Computed values

rhombohedral Gd$_3$YO$_6$ in R-3 was studied in PBE+U, where its V/N equals 15.9 Å³/atom.
CoCu3 in P4/mmm was studied in DFT-PBEsol, where its DOS within ~0.2 eV of E$_F$ equals 0.731 states/eV per atom, its Fermi-surface average of v$_F$ equals 3.746 10⁵ m/s, its spin polarisation in the vicinity of the Fermi level equals -57.66 % and its largest atomic spin magnetic moment equals 1.618 μ_B.
Experiment gives unstrained WS2 (P63/mmc) a band gap of 1.4 eV (bulk, indirect). Within r²SCANh, hexagonal tungsten disulfide in P6$_3$/mmc (lattice parameters set to WSe$_2$ values) is found to have a calculated E$_g$ of 1.08 eV.
Within PET-OMat-S (machine-learned potential), tetragonal Hg$_5$S$_4$Se in I-4m2 is found to have a V/N of 27.7 Å³/atom.
tetragonal HZO in P4/mmm was studied in DFT-PBE, where its calculated E$_g$ equals 3.34 eV.
orthorhombic Pb$_2$HfTiO$_6$ in Imm2 was studied in GW (G0W0 from PBE), where its calculated minimum direct band gap equals 4.142 eV.
Within DFT (r2SCAN), In3GaTe2Se2 in F222 (-1% uniaxial strain along [001]) is found to have a V/N of 29.8 Å³/atom.
Measurements on Fe (Fm-3m) find an ordered moment of 0.7 μB (γ, for Fe, neutron diffraction). fcc iron was studied in DFT (r2SCAN) (remark: not the ground state), where its DOS within ~0.2 eV of E$_F$ equals 0.665 states/eV per atom, its Fermi-surface average of v$_F$ equals 4.994 10⁵ m/s, its spin polarisation in the vicinity of the Fermi level equals -65.12 % and its largest atomic spin magnetic moment equals 2.880 μ_B.
rhombohedral CaB$_2$PtO$_6$ in R-3 was studied in DFT-PBE, where its V/N equals 11.0 Å³/atom.
Within PET-OMat-S (machine-learned potential), monoclinic Zn$_3$S$_2$Se in Cc (under uniaxial strain of -0.8% in the [100] direction) is found to have a strain energy of 0.339 meV per atom and a uniaxial stress (tension positive) of -0.655 GPa.
Within DFT-PBEsol, tetragonal ZrFe$_4$Al$_8$ in I4/mmm (AFM stacking of FM (101) layers) is found to have a V/N of 13.6 Å³/atom.
When Pd (Fm-3m) is measured, the C44 is 71.7 GPa (single crystal, 300 K, adiabatic), the Poisson's ratio is 0.39 (296 K, annealed), the longitudinal speed of sound is 4.599 km/s (298 K, quasi-isotropic), the transverse speed of sound is 1900 m/s (fcc) and the Debye temperature is 274 K (bulk value). palladium was studied in DFT (LDA), where its C44 equals 82.99 GPa, its Poisson's ratio (Hill) equals 0.383, its longitudinal wave velocity of the polycrystalline aggregate equals 4.970 km/s, its v$_t$ (polycrystal) equals 2.166 km/s and its θ$_D$ from elastic constants equals 300.7 K.
In experiments on Na2FeAlF7 (Imma), the saturation moment per atom is 0.0291 μB (spontaneous moment, extrapolated to 0 K, magnetisation). Within DFT (r2SCAN), Na2FeAlF7 in Imma is found to have a magnetization M of 0.00 μ_B/atom.
TaNbO4 in Cmmm (at 12 GPa) was studied in DFT (LDA), where its DOS within ~0.2 eV of E$_F$ equals 0.449 states/eV per atom.
Within DFT-PBEsol, orthorhombic MgSn$_2$O$_5$ in Cmcm is found to have a V/N of 13.1 Å³/atom.
ReMo<sub>2</sub>TiS<sub>8</sub> in P3m1 (biaxial ε<sub>∥</sub> = +3%, (0001) plane) was studied in DFT (LDA), where its largest atomic spin magnetic moment equals 0.000 μ_B.
Within DFT (r2SCAN), trigonal PbSi$_3$ in P-3m1 (lattice parameters set to SnSi$_3$ values) is found to have a DOS within ~0.2 eV of E$_F$ of 0.137 states/eV per atom.
Cd3Mg4S4Se3 in R3m (+1.2% biaxial strain in the (11-20) plane) was studied in DFT (LDA), where its CBM effective mass equals 0.16 m_e.
tetragonal RbZrFeAs$_2$ in I-4m2 (nonmagnetic calculation) was studied in DFT (LDA) (remark: doubtful: it includes the strain energy of another functional's geometry), where its energy relative to the ferromagnetically initialized state equals 209.1 meV per Fe atom.
SnZrO3 in Pm-3m was studied in DFT-PBEsol, where its V/N equals 14.1 Å³/atom.
Within RPBE, Ba2SrHf3O9 in P4/mmm (remark: doubtful: it includes the strain energy of another functional's geometry) is found to have a formation enthalpy of -3.28 eV atom⁻¹.
A 2D sheet of zirconium ditelluride (lattice parameters set to TiTe$_2$ values) was studied in DFT (r2SCAN) (remark: without LO-TO splitting), where its maximum zone-center phonon frequency (no LO-TO splitting) equals 234 1/cm.
Within SCAN, Ag2In in Pmm2 is found to have a DOS within ~0.4 eV of E$_F$ of 0.288 states/eV per atom.
trigonal In$_3$GaSe$_3$S in P3m1 was studied in PBEsol+D3, where its hole conductivity effective mass (directional harmonic mean) equals 0.137 m_e.
Within DFT (r2SCAN), monoclinic RbMnSO$_4$ in P2$_1$/c is found to have a largest atomic spin magnetic moment of 4.610 μ_B.
CuCl2 in Pnnm was studied in DFT (LDA), where its calculated E$_g$ equals 0.00 eV.
As measured, MgZnO2 (alloy, P63mc) has a band gap of 4.5 eV (film). Within HSE06@PBE, monoclinic MgZnO$_2$ in Cm (biaxial ε$_∥$ = -0.75%, (001) plane) is found to have a calculated E$_g$ of 3.74 eV.
Within DFT-PBE, rock salt vanadium nitride in Fm-3m is found to have a DOS within ~0.2 eV of E$_F$ of 0.850 states/eV per atom and a Fermi-surface average of v$_F$ of 4.275 10⁵ m/s.
ε-titanium hydride was studied in SevenNet-l3i5 (machine-learned potential), where its C44 equals 44.63 GPa, its Poisson's ratio (Hill) equals 0.416, its longitudinal wave velocity of the polycrystalline aggregate equals 7.163 km/s, its v$_t$ (polycrystal) equals 2.713 km/s and its θ$_D$ from elastic constants equals 475.1 K.
Within DFT-PBEsol, orthorhombic Co$_2$PtSi$_6$ in Immm (biaxial ε$_∥$ = -2.25%, (100) plane) is found to have a unit cell dimension a of 3.898 Å, a b-axis length of 5.468 Å, a cell parameter along the c axis of 11.17 Å, a mass density of 6.718 g/cm³, a mean NN distance of 2.293 Å and a shortest Si–neighbor distance in the first coordination shell of 2.269 Å.
Within DFT (r2SCAN), trigonal SnSi$_7$ in P3m1 (biaxial ε$_∥$ = +1%, (0001) plane) is found to have a relative change in the (0001) interplanar spacing of -0.334 %.
Cr3FeO6 in R3 (-1% biaxial strain in the (0001) plane) was studied in MACE-MPA-0 (machine-learned potential), where its V/N equals 10.2 Å³/atom.